| compound | symmetry | case | functional | remark | result | experiment |
|---|---|---|---|---|---|---|
| cubic Ni3Bi | Pm-3m, cubic | - | optPBE-vdW | - | density of states within about 0.4 eV of the Fermi energy 0.824 states/eV per atom | - |
| cubic LaScAl4 | F-43m, cubic | 1 + 1 superlattice | SevenNet-0 (machine-learned potential) | - | polycrystalline shear modulus in the Voigt-Reuss-Hill approximation 24.20 GPa; Hill-averaged Young's modulus 65.76 GPa; maximum zone-centre vibrational frequency of the computational cell 320.6 cm-1; Poisson's ratio ν_H in the Hill approximation 0.359; polycrystalline longitudinal sound velocity 5.281 km s⁻¹; S-wave velocity of the polycrystalline material 2.478 km s⁻¹ | - |
| orthorhombic Sr4CdInSi2 | Pmm2, orthorhombic | 1 + 1 superlattice | DFT (LDA) | doubtful: it includes the strain energy of another functional's geometry | E_form -0.4 eV per atom | - |
| rhombohedral Zn2HfSnO6 | R3, rhombohedral | 2 + 2 superlattice | hybrid DFT (HSE06) | - | E_form -2.2 eV per atom | - |
| monoclinic In4TeS | C2/m, monoclinic | 2 + 2 superlattice | hybrid DFT (HSE06) | - | density of states within about 0.4 eV of the Fermi energy 0.229 states/eV per atom | - |
| tetragonal YZnAsO | P4/nmm, tetragonal | - | LDA+U | - | mean atomic volume 16 A^3/atom | - |
| δ-AuSn | P6_3/mmc, hexagonal | - | DFT-PBEsol | - | calculated bandgap 0.0 eV | band gap = 0 eV (B8_1, a metal, no gap) |
| paramontroseite VO2 | Pnma | - | DFT (r2SCAN) | - | mean atomic volume 11 A^3/atom | volume = 11.21 Å³/atom (diffraction) |
| hexagonal Rb2Zn2AsP | P-6m2, hexagonal | 1 + 1 superlattice | DFT (LDA) | - | maximum zone-centre vibrational frequency of the computational cell 300.8 cm-1 | - |
| monoclinic Mn3Fe3Co2 | P2_1/m, monoclinic | 2 + 2 superlattice | DFT (r2SCAN) | - | E_form 0.5 eV per atom | - |
| tetragonal MnB | I4_1/amd, tetragonal | - | DFT-PBEsol | - | net magnetization 0.7 Bohr magnetons per atom | MnB (Pnma): saturation moment per atom = 0.96 μB (extrapolated to 0 K) |
| trigonal TaNbTe4 | P3m1, trigonal | 2 + 2 superlattice | r²SCAN+D3(BJ) | - | mean atomic volume 27 A^3/atom | - |
| NbMnNi2 | I4/mmm | - | DFT (r2SCAN) | - | reflectance (589 nm) 56.10 %; refractive index at a wavelength of 589 nm 4.393; optical constant k at λ = 589 nm 3.309; refractive index at a wavelength of 193 nm 0.858; optical constant k at λ = 193 nm 2.285 | - |
| BaSrCa4SeTe5 | C2/m | 2 + 2 superlattice | DFT-PBEsol | - | orientationally averaged effective hole mass (harmonic average) 0.334 m_0 | - |
| tetragonal TaVIr2 | P4/mmm, tetragonal | 1 + 1 superlattice | SOGGA | - | density of states within about 0.4 eV of the Fermi energy 0.826 states/eV per atom | - |
| cubic Ti3Pd | Pm-3n, cubic | - | MACE-MPA-0 (machine-learned potential) | - | mean atomic volume 16 A^3/atom | - |
| orthorhombic Ti2Cu5Ni5 | Pmma, orthorhombic | 2 + 2 superlattice | r²SCAN+rVV10 | - | mean atomic volume 12 A^3/atom | - |
| Be4CoAl | F-43m | - | hybrid DFT (HSE06) | - | calculated bandgap 0.6 eV | - |
| hexagonal MoWN2 | P-6m2, hexagonal | 1 + 1 superlattice | SevenNet-l3i5 (machine-learned potential) | - | mean atomic volume 10 A^3/atom | - |
| tetragonal AuAg2S2 | I4/mmm, tetragonal | - | DFT (r2SCAN) | - | E_form -0.1 eV per atom | - |
| orthorhombic NbIrSi | Pnma, orthorhombic | - | hybrid DFT (HSE06) | - | mean atomic volume 15 A^3/atom | volume = 14.76 Å³/atom (diffraction) |
| BSe | - | sheet, two layers, parallel, Se over B | PET-MAD-S 1.6+D3(BJ) (machine-learned potential) | - | interlayer binding energy E_b of the two sheets 0.343 J m⁻² | - |
| PdPtIn3Ga | Pma2 | 2 + 2 superlattice | PET-MAD-S 1.6 (machine-learned potential) | - | polycrystalline shear modulus in the Voigt-Reuss-Hill approximation 18.24 GPa; Hill-averaged Young's modulus 51.27 GPa; Poisson's ratio ν_H in the Hill approximation 0.406; polycrystalline longitudinal sound velocity 3.481 km s⁻¹; S-wave velocity of the polycrystalline material 1.388 km s⁻¹; Θ_D (elastic) 169.9 K | - |
| tetragonal CdTiGa2 | P4/mmm, tetragonal | - | hybrid DFT (HSE06) | - | density of states within about 0.4 eV of the Fermi energy 0.280 states/eV per atom; polycrystalline shear modulus in the Voigt-Reuss-Hill approximation 53.40 GPa; Hill-averaged Young's modulus 136.3 GPa; C11 177.4 GPa; C12 64.29 GPa; C13 60.29 GPa | - |
| orthorhombic Mo2AsP | Pmm2, orthorhombic | 2 + 2 superlattice | OFR2 | doubtful: it includes the strain energy of another functional's geometry | E_form -0.5 eV per atom | - |
| monoclinic Ba2CPNIBr | Cm, monoclinic | 1 + 1 superlattice | evGW0@r²SCAN | - | optical transition energy (median) 8.688 eV | - |
| trigonal Ni4CuAu | P-3m1, trigonal | 2 + 2 superlattice | EAM (force field) | - | mean atomic volume 12 A^3/atom | - |
| orthorhombic InAu2Bi | Amm2, orthorhombic | - | r²SCAN+D4 | - | calculated bandgap 0.0 eV | - |
| tetragonal Mg2TaPt3 | P4/mmm, tetragonal | - | DFT (r2SCAN) | - | mass density 14.34 g/cm³; average nearest-neighbour interatomic distance 2.764 angstrom; mean interatomic distance between platinum and its 12 nearest neighbouring atoms 2.816 angstrom | - |
| tetragonal SrRhNiSb2 | P4/nmm, tetragonal | - | hybrid DFT (HSE06) | - | density of states within about 0.4 eV of the Fermi energy 0.464 states/eV per atom | - |
| trigonal TaTi | P-3m1, trigonal | 2 + 2 superlattice | DFT (r2SCAN) | - | mass density 10.62 g/cm³; average nearest-neighbour interatomic distance 2.882 angstrom; lattice parameter a 2.908 angstrom; lattice parameter c 9.778 angstrom; mean interatomic distance between titanium and its 12 nearest neighbouring atoms 2.912 angstrom; mean interatomic distance between tantalum and its 12 nearest neighbouring atoms 2.961 angstrom | - |
| trigonal CsAlBiH | P3m1, trigonal | - | TPSS | - | average electron effective mass 0.06 m_0 | - |